First-principles data

B1 ZrN, (001) surface plane, d_slab = 6.8 Å by SevenNet-0 (machine-learned potential) -> specific surface energy 1.34 J m-2
La2Fe2GeSi in P4mm by r2SCAN+SOC -> DOS near EF (about ±0.4 eV) 0.826 states/eV per atom
Nb3VCu8 in C2/m by PET-OMat-S (machine-learned potential) -> Voigt–Reuss–Hill shear modulus 38.20 GPa, Young's modulus E in the Hill approximation 105.9 GPa, Γ-point frequency of the computational cell's topmost phonon branch 242.7 1/cm, NbCu2–VCu2 mixing energy (Immm endmembers as reference) -0.693 meV per atom, Poisson's ratio νH in the Hill approximation 0.386, longitudinal wave velocity of the polycrystalline aggregate 4.914 km s⁻¹
BaCu4P2 in C2/m by DFT (r2SCAN) -> DOS near EF (about ±0.4 eV) 0.341 states/eV per atom
WMo2S3Te3 in Cm, isolated sheet, layer count 1 by optPBE-vdW (remark: doubtful: it includes the strain energy of another functional's geometry) -> formation energy from the elements -0.43 eV per atom
CrGa4 in Im-3m, neutral Ga vacancy, 25-atom cell, Ga-rich by DFT (r2SCAN) -> formation energy E_f 3.25 eV
Au4Ag2Li2Cd in C2/m by DFT (LDA) -> calculated band gap 0.00 eV
Pd5Au2Zn2 in C2/m, (010) surface, 7.9 Å film by hybrid DFT (HSE06) -> calculated band gap 0.00 eV
PuO in R-3m, neutral vacant plutonium site, periodic cell with 28 atoms by DFT (r2SCAN) -> total spin magnetic moment of the cell 7.396 Bohr magnetons, maximum spin magnetic moment on a single atom 4.593 Bohr magnetons
Mn2Pt10AsP in I4/mmm by SevenNet-l3i5 (machine-learned potential) -> vt (polycrystal) 1.493 km s⁻¹, Debye temperature from elastic wave velocities 200.9 K
ordered PbSe0.5Te0.5 in R3m by hybrid DFT (HSE06) -> lattice constant a 4.380 Å, lattice constant c 24.11 Å, density ρ 7.724 g/cc, mean nearest-neighbour (NN) spacing 3.013 Å, shortest interatomic distance 2.938 Å
ScGaAl8N10 in Cm by DFT-PBEsol (remark: doubtful: it relaxed to a cell whose proportions differ from the given one's by over 8%) -> formation energy from the elements -1.40 eV per atom
Ca2HfTaN4 in P2/m, phosphorus on the nitrogen site (next to 3 Ca, 2 Hf and 1 Ta), site fraction 1/16 by DFT (r2SCAN) -> DOS near EF (about ±0.4 eV) 0.205 states/eV per atom
Zr2Cr3Si in P63/mmc, Mn substituting for Cr, 1 in 18 by hybrid DFT (HSE06) -> substitutional energy 0.29 eV
MgC2 in P4_2/mnm, (100) surface plane, d_slab = 3.9 Å by r2SCAN+rVV10 -> specific surface energy 1.21 J m-2
ordered In0.75Ga0.25P in Pmm2, neutral indium on the gallium site, periodic cell with 32 atoms by hybrid DFT (HSE06) -> calculated maximum bandgap in the neighbourhood of the Fermi energy 1.615 eV, calculated ε(lowest unoccupied) − ε(highest occupied) 1.615 eV; vs observed: In0.75Ga0.25P (P63mc): band gap = 1.6 eV (nanostructure, 10 K, photoluminescence assigned to band-to-band emission)
SrZrPI in R3m by HSE12s -> calculated band gap 0.00 eV
Ru2CoCu in P-6m2, (11-20) surface plane, d_slab = 6.5 Å by hybrid DFT (HSE06) (remark: doubtful: it includes the strain energy of another functional's geometry) -> specific surface energy 1.84 J m-2
PbCd5Se6 in R3, neutral vacant selenium site (site 3 of 4), periodic cell with 24 atoms by DFT (r2SCAN) -> calculated maximum bandgap in the neighbourhood of the Fermi energy 1.079 eV, calculated ε(lowest unoccupied) − ε(highest occupied) 1.079 eV
Ir6Zn5Ge in Cmmm, (010) surface plane, d_slab = 12.7 Å by PET-MAD-S 1.6 (machine-learned potential) -> specific surface energy 1.90 J m-2
MgPt3O8 in R-3m by MACE-MPA-0+D3(BJ) (machine-learned potential) -> bulk modulus K 86 GPa
ScGa2AlO6 in C2/c, (001) surface plane, d_slab = 5.2 Å by DFT (r2SCAN) -> electron affinity 3.99 eV
Lu2ZrO5 in Cmcm, (001) surface plane, d_slab = 10.7 Å by DFT (r2SCAN) -> specific surface energy 1.51 J m-2
SrLaPt2P2 in P-3m1, (11-20) surface plane, d_slab = 6.2 Å by DFT-PBEsol -> specific surface energy 1.30 J m-2